Simulation summary

vuorelainenite (MnV2O4)
functional: r²SCAN
volume: 10.9 Å3/atom
lab value: volume = 11.04 Å³/atom (diffraction)

chalcopyrite LiGaTe2 [I-42d]
functional: rev-vdW-DF2
volume: 30.0 Å3/atom

jeppeite (K2Ti6O13) [C2/m]
functional: PBEsol
volume: 12.6 Å3/atom
lab value: volume = 12.73 Å³/atom (diffraction)

Ca10Ge16B6O51 [Pba2]
functional: MS2
volume: 11.3 Å3/atom

A15 Nb3Au
functional: OFR2
volume: 17.5 Å3/atom
lab value: volume = 17.56 Å³/atom (diffraction)

NaYbS2 [R-3m]
functional: rVV10
volume: 22.3 Å3/atom
lab value: volume = 22.07 Å³/atom (diffraction)

Tm2CdS4 [Fd-3m]
functional: RPBE
volume: 25.8 Å3/atom

Ca4Al6WO16 [I-43m]
functional: RPBE
volume: 16.1 Å3/atom
lab value: volume = 14.85 Å³/atom (diffraction)

monoclinic K2WO4 [C2/m]
functional: rVV10
volume: 18.2 Å3/atom
lab value: volume = 18.36 Å³/atom (diffraction)

Heusler Pd2HfIn
functional: HSE06
volume: 17.6 Å3/atom

cubic LiIn [Fd-3m]
functional: MS2
volume: 19.6 Å3/atom
lab value: volume = 19.53 Å³/atom (diffraction)

rock-salt LiBr
functional: LAK
volume: 21.0 Å3/atom
lab value: volume = 20.81 Å³/atom (diffraction)

orthorhombic CsDyZnTe3 [Cmcm]
functional: revPBE+D3
volume: 34.6 Å3/atom
lab value: volume = 35.46 Å³/atom (153 K, diffraction)

α-CuSCN
functional: r2SCANh
volume: 16.3 Å3/atom
lab value: volume = 16.53 Å³/atom (diffraction)

B1 CrN
functional: HSEsol
volume: 8.7 Å3/atom
lab value: volume = 8.92 Å³/atom (diffraction)

monoclinic Pb4(BO3)2(SO4) [P21/c]
functional: LDA
volume: 13.9 Å3/atom
lab value: volume = 14.55 Å³/atom (294 K, diffraction)